Calculated properties

We ran SCAN+rVV10 on ordered Ga$_{0.25}$Al$_{0.75}$Sb$_{0.25}$As$_{0.75}$ (R3m) (-1.2% uniaxial deformation along [1-100]) and found that its energy relative to the unstrained cell is 1.176 meV/atom and its uniaxial stress, positive in tension is -1.341 GPa.

When zircon scandium vanadate is calculated with r²SCAN, the computed band gap is 3.0 eV. In the lab, ScVO4 (I41/amd) shows an optical gap of 3.49 eV (77 K, lowest band of the luminescence excitation spectrum).

When TiIr (Cmmm) (under biaxial strain of +1.5% in the (001) plane, other dimensions fixed) is calculated with r²SCAN, the computed band gap is 0.0 eV. Experiment gives unstrained TiIr (phase not stated) a band gap of 0 eV (a metal, no gap).

When In$_{2}$GaAsSb$_{2}$ (P3m1) (under biaxial strain of +1.5% in the (0001) plane, other dimensions fixed) is calculated with SG4, the lowest optical phonon at the zone centre (negative if imaginary) is 25.27 cm⁻¹.

We ran SCAN+rVV10 on ordered In$_{0.75}$Al$_{0.25}$P (Pmm2) and found that its volume is 24 Å³ per atom.

When NaRhSe2 (R-3m) is calculated with r²SCAN, the volume is 20 Å³ per atom.

We ran TASK on CuAgSi2N2O2 (Pm) and found that its mean electron effective mass is 0.43 electron masses.

We ran TM on In$_{4}$N$_{2}$PAs (Pmm2) and found that its volume is 21 Å³ per atom.

We ran GGA-PBEsol on In$_{2}$SbN (P-4m2) (remark: doubtful: the cell and its end members may not have kept one structure) and found that its energy of mixing from InSb and InN in the F-43m structure is 299.3 meV/atom.

We ran LDA on Ir2NiSi6 (P-3m1) and found that its volume is 14 Å³ per atom.

We ran GGA-PBEsol on CuBC$_{4}$N$_{4}$ (copper(I) tetracyanoborate) (P-43m) (biaxial ε$_{∥}$ = +2.4%, (111) plane) and found that its computed smallest direct gap is 3.355 eV.

When AgIn4AlTe8 (P-42m) is calculated with AM05, the computed smallest direct gap is 0.448 eV.

When Ti$_{2}$GaC (R3m) is calculated with GGA-PBEsol, the formation energy is -0.8 eV per atom.

When NiAs-type titanium monosulfide ([11-20], [1-100] shear strain component = +1.5%) is calculated with HSE06, the density of states within about 0.2 eV of the Fermi level is 0.334 states/eV per atom, the mean Fermi velocity is 3.344 10⁵ m/s, the energy relative to the unstrained cell is 0.145 meV/atom and the shear stress is 0.466 GPa.

We ran MACE-MPA-0 (machine-learned potential) on ordered Cd$_{0.5}$Hg$_{0.5}$S$_{0.5}$Te$_{0.5}$ (R3m) (biaxial ε$_{∥}$ = -3.6%, (10-10) plane) and found that its lowest optical phonon at the zone centre (negative if imaginary) is 14.76 cm⁻¹.

We ran r²SCAN on SrGeF$_{6}$ (strontium hexafluorogermanate) (Fm-3m) (biaxial ε$_{∥}$ = +2.4%, (111) plane) and found that its static dielectric constant is 4.